DFT-PBEsol predicts that ordered Si₀.₅Ge₀.₅O₂ (space group C222₁, no. 20) has a volume of 15 A^3/atom.

DFT (LDA) gives AgCu₂Rh (space group P2/m, no. 10) (remark: doubtful: it includes the strain energy of another functional's geometry) an E_f of 0.2 eV atom⁻¹.

DFT-PBEsol predicts that a neutral Ti vacancy (V(Ti)) in ordered Zr₀.₅Ti₀.₅Ge (space group Pmma, no. 51) (simulation box of 32 atoms) has a N(E) within ~0.4 eV of E_F of 0.566 states/eV per atom.

DFT (LDA) predicts that Sb2AsPO10 (space group C2) has a harmonic average of the effective mass of holes over crystal directions of 2.315 mₑ.

PBE+D3(BJ) predicts that an Al₂Cu₃(001) slab (space group C2/m, no. 12) (8.5 Å thick film) has a N(E) within ~0.2 eV of E_F of 0.338 states/eV per atom.

When bulk NaF (Fm-3m) is measured, the optical gap is 10.71 eV. DFT-PBE gives a B1 NaF(001) slab (4.7 Å thick film) a calculated E_gap of 5.5 eV.

AM05 gives a neutral Ge vacancy (next to 3 Co and 6 Ti) in Ti3Co3Ge2Si (space group P3) (27-atom cell, from the pure elements) (remark: doubtful: it includes the strain energy of another functional's geometry) an energy of formation of 3.3 eV.

SevenNet-0 (machine-learned potential) predicts that a neutral Cd vacancy (V(Cd)) (next to 3 Se and 1 Te) in Cd₃SSeTe (space group P3m1, no. 156) (24-atom cell, μ_i = μ_i(pure element)) has an energy of formation of 2.2 eV.

DFT-PBE gives an ordered Mg₀.₆Zn₀.₄O(100) slab (space group C2/m, no. 12) (8.6 Å thick film) (remark: doubtful: it includes the strain energy of another functional's geometry) a surface energy per unit area of 2.9 J/m2.

DFT-r2SCAN predicts that Ga₂NAs (space group R3m, no. 160) has a N(E) within ~0.2 eV of E_F of 0.115 states/eV per atom.

DFT-PBE predicts that a FeNbSb(110) slab (space group F4̄3m, no. 216) (10.5 Å thick film) (remark: doubtful) has a surface energy per unit area of 1.9 J/m2.

DFT (LDA) gives an ordered Mg₀.₅Hg₀.₅Se(112̄0) slab (space group P3m1, no. 156) (4.3 Å thick film) a calculated E_gap of 2.1 eV.

In experiments on undoped MnTe (P63/mmc), the band gap is 1.3 eV (approximate). DFT-PBEsol gives the neutral N interstitial (Nᵢ) in MnTe (space group Cmc2₁, no. 36) (simulation box of 32 atoms) a calculated largest spacing between adjacent energy levels near the Fermi level of 0.516 eV and a calculated energy gap between occupied and unoccupied states of 0.516 eV.

PBE+D3(BJ) predicts that ZrTe5 (space group Cmcm) has an E_f of -0.5 eV atom⁻¹.

HSE06@PBE gives an Al₄GaP₄As(010) slab (space group Cm, no. 8) (7.9 Å thick film) a calculated E_gap of 2.1 eV.

Measurements on GaSe (P63mc) find a band gap of 3.5 eV (film, 1 layer, 77 K, scanning tunnelling spectroscopy). PBE+D3(BJ) predicts that substitutional Ge on the Ga site (Ge(Ga)) (site 4 of 4) in δ-GaSe (space group P6₃mc, no. 186) (site fraction 1/24) has a calculated largest spacing between adjacent energy levels near the Fermi level of 0.454 eV and a calculated energy gap between occupied and unoccupied states of 0.000 eV.

PBEsol+D3 gives α-BeBr₂ a calculated E_gap of 5.1 eV.

DFT (LDA) gives a HfSnGe₂(112̄0) slab (space group R3m, no. 160) (6.5 Å thick film) (remark: doubtful: the cells may differ in a second way, such as a distortion that only some of them made, so their differences needn't come from the stated change) a N(E) within ~0.2 eV of E_F of 0.570 states/eV per atom.

DFT-r2SCAN predicts that substitutional Zr on the Y site (Zr(Y)) in cubic Laves phase Ir₂Y (site fraction 1/8) has a N(E) within ~0.4 eV of E_F of 0.706 states/eV per atom.

DFT-PBEsol gives a (0001) film of IrRu (~9 Å thick ({0001} of the parent hexagonal lattice), outermost Ir replaced by Co) a ⟨d_NN⟩ of 2.489 Å, a geometric thickness (center to center of the outermost atoms) of 5.940 Å and a substituent–host nearest-neighbor distance in the film of 2.489 Å.

HSE06@PBE predicts that a sheet of ordered GaSe₀.₅S₀.₅ (space group P6₃mc, no. 186) (1 monolayer) (remark: doubtful) has an ionisation energy of 6.4 eV.

DFT-PBEsol gives AlGa₂In₂As₅ (space group R3m, no. 160) a volume of 25 A^3/atom.

revPBE predicts that an Al₅Ni(100) slab (space group Cmmm, no. 65) (3.9 Å thick film) (remark: doubtful) has a N(E) within ~0.2 eV of E_F of 0.480 states/eV per atom.

DFT-r2SCAN gives a gray As(112̄0) slab (17.1 Å thick film) (remark: doubtful: it includes the strain energy of another functional's geometry) a surface energy per unit area of 0.8 J/m2.